Calculated properties

Crystal, Symmetry, System, measured, Method, Remark, Result
monoclinic YScSi2O7, No. 5, ε_biax = +1% in the (001) plane, -, CHGNet 0.3.0 (machine-learned potential), -, volume 12.6 Å³/atom
LiScO2, C2/c, on the lattice of LiAuO2, -, PBEsol, -, electron effective mass 0.65 m_e
triclinic Rb6FeGe2O8, No. 2, -, -, PBE+U, -, magnetic moment 0.23 μB/atom
rock-salt gallium nitride, No. 225, ε_biax = -4.5% in the (001) plane, -, SevenNet-0+D3(BJ) (machine-learned potential), -, lowest optical phonon at the zone centre (negative if imaginary) -268.9 cm⁻¹
orthorhombic Sn2ScTaO6, No. 25, -, -, LDA, -, hole mass (harmonic mean over directions) 0.455 m_e
tetragonal Cd2CrO4, No. 139, at 10 GPa, -, PBE, -, magnetic moment 0.27 μB/atom
InGaS2, -, "ultrathin sheet, in-plane uniaxial ε = -1.5%, ⊥ shortest lattice translation", -, MS2, doubtful, electron affinity 3.89 eV
cubic Cs2LiIrC6N6, No. 225, -, a = 10.72 Å (diffraction), PBEsol, -, lattice constant a 10.68 Å; density 3.382 g/cm³; mean distance to the nearest neighbour 1.616 Å; shortest distance from C to its first shell of neighbours 1.173 Å; longest distance from C to its first shell of neighbours 1.173 Å
trigonal W2SeTe3, No. 156, -, -, optB88-vdW, without LO-TO splitting, highest zone-center phonon 260 cm-1
tetragonal Lu2TiAlO6, No. 87, -, -, MACE-MPA-0 (machine-learned potential), -, volume 10.6 Å³/atom
InAl7N8, P3m1, -, -, PBE, -, hole mass (harmonic mean over directions) 0.811 m_e
α-cesium lead bromide, -, ε_biax = +0.75% in the (001) plane, unstrained CsPbBr3 (Pnma): hole mass = 0.26 m_e (angle-resolved photoelectron spectroscopy), AM05, -, "hole mass (harmonic mean over directions) 0.164 m_e; energy relative to the unstrained cell 0.788 meV/atom; mean in-plane stress, positive in tension 0.385 GPa"
scandium(III) telluride, -, "ultrathin sheet, -1% uniaxial strain along the shortest lattice vector", -, PBE, -, lowest optical phonon at the zone centre (negative if imaginary) 44.69 cm⁻¹
Zr3Ti3Hg2, R32, +2% biaxial strain in the (10-10) plane, -, LDA, -, "density of states within about 0.2 eV of the Fermi level 0.755 states/eV per atom; energy relative to the unstrained cell 9.601 meV/atom; mean in-plane stress, positive in tension 4.157 GPa"
monoclinic Hf3Ti3CN5, No. 10, -, -, PBEsol, -, formation energy -1.78 eV/atom
rhombohedral CoNiSi4, No. 166, -1.6% uniaxial deformation along [0001], -, PET-MAD-S 1.6 (machine-learned potential), -, volume 12.5 Å³/atom